Calculated properties

Crystal & Symmetry & experiment & Theory & Remark & Calculated bandgap energy [eV] \\
\hline
half-Heusler ZrNiSn & - & band gap = 0.46 eV (activation of high-temperature resistivity) & G0W0 with spin-orbit coupling & - & 1.0 \\
Sr₂PbO₄ & Pbam & optical gap = 1.75 eV (roughly, at room temperature, by diffuse reflectance, on a powder) & HSE06 & - & 2.6 \\
KTlGeSe₃ & C2/m & - & HSE06 & - & 1.9 \\
Sm₂H₄Se & R3̄m & - & HSE06+D3 & 4f levels left out & 1.9 \\